Task: estimate the rev-vdW-DF2 result for AuYSTe (R-3m).
Answer: volume 26.6 Å³ per atom

Q: What does PBEsol give for Ga2TiF8 (C2/m)?
A: The volume is 13.5 Å³ per atom.

Task: estimate the rVV10 result for ReTa3S6Se2 (Imm2) (under biaxial strain of +1.5% in the (010) plane).
Answer: volume 20.6 Å³ per atom

Task: estimate the r²SCAN result for CuIrMoW (Pmm2) (uniaxial strain ε = -1% along [010]).
Answer: volume 14.3 Å³ per atom

Q: What does r²SCAN give for Nb4SiC3 MAX phase?
A: The volume is 12.6 Å³ per atom.

Q: What does HSE06 give for Sn5MgSe6 (C2/m)?
A: The volume is 26.4 Å³ per atom.

Task: estimate the PBEsol result for CoIrLaSi2 (I-4m2).
Answer: volume 16.5 Å³ per atom

Task: estimate the PBEsol result for In8GaSi (P1).
Answer: volume 24.0 Å³ per atom

Task: estimate the GFN1-xTB (tight binding) result for CdPb5Se3Te3 (P3m1) (under biaxial strain of -3% in the (11-20) plane).
Answer: volume 27.0 Å³ per atom

Task: estimate the r²SCAN result for TiNbCo4 (F-43m).
Answer: volume 12.6 Å³ per atom

Task: estimate the PBEsol result for ZrTh2O6 (P-3m1).
Answer: volume 13.2 Å³ per atom

Q: What does LDA give for PtFe2Ti3 (P4/mmm)?
A: The volume is 13.0 Å³ per atom.

Q: What does r²SCAN give for ordered Cd0.2Zn0.8Te (R-3m)?
A: The volume is 24.4 Å³ per atom.

Task: estimate the r2SCAN+D3(BJ) result for C6Cl2N2S4 (P21/c).
Answer: volume 16.6 Å³ per atom
Experiment gives it a volume of 16.90 Å³/atom (293 K, diffraction).

Task: estimate the GFN1-xTB (tight binding) result for Pd8Te (I4/mmm) (uniaxial strain ε = +0.75% along [110]).
Answer: volume 15.7 Å³ per atom

Q: What does r²SCAN give for NiCoCaGe2 (I-4m2) (under biaxial strain of -1% in the (001) plane)?
A: The volume is 16.1 Å³ per atom.

Task: estimate the PET-MAD-S 1.6 (machine-learned potential) result for In2SbAs (P-6m2) (at 3 GPa).
Answer: volume 24.6 Å³ per atom

Task: estimate the SevenNet-0 (machine-learned potential) result for AuIn4P2 (C2/m).
Answer: volume 24.5 Å³ per atom

Q: What does r²SCAN give for tantalum digermanide (P6222)?
A: The volume is 16.0 Å³ per atom.
Experiment gives TaGe2 (P6222) a volume of 15.79 Å³/atom (diffraction).

Q: What does r²SCAN give for Rh5Hf (Cmmm) (under an applied pressure of 4 GPa)?
A: The volume is 14.4 Å³ per atom.

Task: estimate the HSE06+D3 result for C8H6Te2 (P21/c).
Answer: volume 14.0 Å³ per atom

Task: estimate the r2SCAN+D3(BJ) result for WSSe (P-6m2).
Answer: volume 19.2 Å³ per atom

Task: estimate the PET-MAD-S 1.6 (machine-learned potential) result for ZrMgAg2SeS3 (Pm).
Answer: volume 21.5 Å³ per atom

Q: What does r²SCAN give for ZnSrSi (Pnma)?
A: The volume is 22.1 Å³ per atom.

Q: What does r2SCAN+rVV10 give for C6H4BCl3N2Se (C2/m) (under an applied pressure of 4.5 GPa)?
A: The volume is 11.7 Å³ per atom.
As measured, C6H4BCl3N2Se (C2/m) at ambient pressure has a volume of 14.43 Å³/atom (296 K, diffraction).

Q: What does HSE06 give for NiFeZr4As2 (Pm)?
A: The volume is 17.5 Å³ per atom.

Q: What does PET-OMat-S (machine-learned potential) give for ZnV5C2 (Immm)?
A: The volume is 11.5 Å³ per atom.

Task: estimate the PBEsol result for CaSr2NAs (Imma).
Answer: volume 24.1 Å³ per atom

Task: estimate the r2SCAN+rVV10+SOC result for C10H10Cl4N2Pt (C2/m) (under an applied pressure of 6 GPa).
Answer: volume 9.6 Å³ per atom
Experimentally, C10H10Cl4N2Pt (C2/m) at ambient pressure has a volume of 11.74 Å³/atom (173 K, diffraction).

Task: estimate the PET-OMAD-S (machine-learned potential) result for Ag3Zn (Pm-3m).
Answer: volume 15.9 Å³ per atom

Task: estimate the PBEsol result for Mg4SnSiO8 (P3m1) (-2% uniaxial strain along [1-100]).
Answer: volume 11.2 Å³ per atom

Task: estimate the PBEsol result for GaSc5N6 (C2/m) (under biaxial strain of +3% in the (001) plane).
Answer: volume 11.5 Å³ per atom